Simulation summary

1. orthorhombic ZrHf$_2$GeO$_8$ in Cmmm, No. 65: DFT-HSE06 calculated lowest direct band-gap energy E$_{dir}$ 4.169 eV
2. PbZn3SSe3 in Pmm2, +1% uniaxial strain along [010]: DFT-HSE06 calculated lowest direct band-gap energy E$_{dir}$ 2.263 eV
3. monoclinic Pb$_2$BaO$_3$ in C2/c, No. 15, at 2 GPa: evGW0@PBEsol calculated lowest direct band-gap energy E$_{dir}$ 2.757 eV, optical transition energy (median) 6.190 eV
4. rhombohedral TiBi$_2$CaO$_6$ in R3, No. 146, at 8 GPa: TPSSh calculated lowest direct band-gap energy E$_{dir}$ 3.839 eV
5. tetragonal WZnPb$_2$O$_6$ in I4/m, No. 87, at 12 GPa: DFT-HSE06 calculated lowest direct band-gap energy E$_{dir}$ 3.576 eV
6. monoclinic AgCNS, -1.5% uniaxial strain along [100]: DFT-r2SCAN calculated lowest direct band-gap energy E$_{dir}$ 2.982 eV
7. triclinic Al$_2$ZnMg$_3$P$_2$N$_8$ in P1, No. 1: r2SCANh calculated lowest direct band-gap energy E$_{dir}$ 4.496 eV
8. monoclinic MgSr$_2$Cl$_6$ in C2/m, No. 12: rev-vdW-DF2 calculated lowest direct band-gap energy E$_{dir}$ 4.233 eV
9. C6I6 in P21/c, -1.5% biaxial strain in the (001) plane: rVV10 calculated lowest direct band-gap energy E$_{dir}$ 1.107 eV
10. monoclinic ordered Zn$_{0.5}$Cd$_{0.5}$Se$_2$ in P2$_1$/c, No. 14: DFT-HSE06 calculated lowest direct band-gap energy E$_{dir}$ 1.903 eV
11. Sb$_2$S$_3$, two-dimensional (2D) nanosheet, +0.8% uniaxial strain along a shortest lattice vector: HSE06@PBE calculated lowest direct band-gap energy E$_{dir}$ 2.133 eV
12. tetragonal GaCd$_2$CuS$_4$ in I-42m, No. 121: DFT-HSE06 calculated lowest direct band-gap energy E$_{dir}$ 1.923 eV, hole effective mass (harmonic mean over directions) 0.776 m_e
13. orthorhombic Cd$_3$STe$_2$ in Imm2, No. 44, -1% biaxial strain in the (001) plane: r2SCAN+rVV10 calculated lowest direct band-gap energy E$_{dir}$ 0.949 eV
14. trigonal Mg$_3$N$_2$ in P-3m1, No. 164: DFT-HSE06 calculated lowest direct band-gap energy E$_{dir}$ 2.834 eV, hole effective mass (harmonic mean over directions) 0.470 m_e [experiment: Mg3N2 (anti-bixbyite, Ia-3): band gap = 2.8 eV]
15. orthorhombic NbScO$_4$ in Cmmm, No. 65, -1.6% uniaxial strain along [100]: GW (G0W0@r2SCAN) calculated lowest direct band-gap energy E$_{dir}$ 3.770 eV [experiment: unstrained NbScO4 (monoclinic wolframite-type, P2/c): band gap = 4.8 eV (powder, UV-vis diffuse reflectance)]
16. trigonal Bi$_2$SrO$_6$ in P-31m, No. 162, +1% uniaxial strain along [11-20]: DFT-HSE06 calculated lowest direct band-gap energy E$_{dir}$ 2.795 eV, optical transition energy (median) 8.638 eV
17. monoclinic C$_{10}$H$_8$As$_3$O$_6$V in C2, No. 5: HISS calculated lowest direct band-gap energy E$_{dir}$ 2.849 eV
18. trigonal GaIn$_7$Se$_4$S$_4$ in P3m1, No. 156, +3% biaxial strain in the (0001) plane: evGW0@r2SCAN calculated lowest direct band-gap energy E$_{dir}$ 0.964 eV
19. trigonal HgCd$_5$S$_5$Te in P3m1, No. 156, at 2 GPa: DFT-HSE06 calculated lowest direct band-gap energy E$_{dir}$ 0.430 eV
20. Cu2CdIn2Se5 in Cm: r2SCAN0 calculated lowest direct band-gap energy E$_{dir}$ 1.421 eV
21. cubic He in Fm-3m, No. 225, at 4 GPa: GW (G0W0@HSE06) calculated lowest direct band-gap energy E$_{dir}$ 28.70 eV
22. cubic perovskite TaNaO$_3$: BLYP calculated lowest direct band-gap energy E$_{dir}$ 2.974 eV [experiment: TaNaO3 (perovskite, Pnma): band gap = 4.0 eV (approximate)]
23. rhombohedral BaB$_2$HfO$_6$ in R-3, No. 148: DFT-PBEsol calculated lowest direct band-gap energy E$_{dir}$ 4.772 eV
24. monoclinic VGaO$_4$ in C2/m, No. 12: DFT-r2SCAN calculated lowest direct band-gap energy E$_{dir}$ 2.626 eV
25. SrCd4O5 in C2/m: DFT-HSE06 calculated lowest direct band-gap energy E$_{dir}$ 1.730 eV
26. tetragonal CdTl$_2$GeO$_4$ in I-4, No. 82: DD-RSH-CAM calculated lowest direct band-gap energy E$_{dir}$ 3.503 eV
27. triclinic Bi$_2$Y$_4$Se$_9$ in P-1, No. 2, on the lattice of Bi2Sb4Se9: evGW0@PBEsol calculated lowest direct band-gap energy E$_{dir}$ 2.583 eV
28. baddeleyite-type HfO$_2$, -2.25% biaxial strain in the (001) plane, other dimensions held: HSE06@PBE calculated lowest direct band-gap energy E$_{dir}$ 6.006 eV [experiment: unstrained HfO2 (monoclinic, P21/c): smallest direct gap = 5.61 eV (powder, 300 K, diffuse reflectance)]
29. rhombohedral Ca$_4$N$_2$HBr in R-3m, No. 166: LC-ωPBE (remark: doubtful: differences from other cells or methods may come from unequal k-meshes, smearings or other settings) calculated lowest direct band-gap energy E$_{dir}$ 9.068 eV
30. Cs2La2TeSe3 in P3m1, +3% biaxial strain in the (11-20) plane, other dimensions held: PBE0 calculated lowest direct band-gap energy E$_{dir}$ 3.527 eV
31. tetragonal Cs$_2$GeCl$_5$Br in I4mm, No. 107: DD-RSH-CAM calculated lowest direct band-gap energy E$_{dir}$ 4.801 eV
32. orthorhombic CdAs$_2$ in Pna2$_1$, No. 33: revPBE0 calculated lowest direct band-gap energy E$_{dir}$ 2.325 eV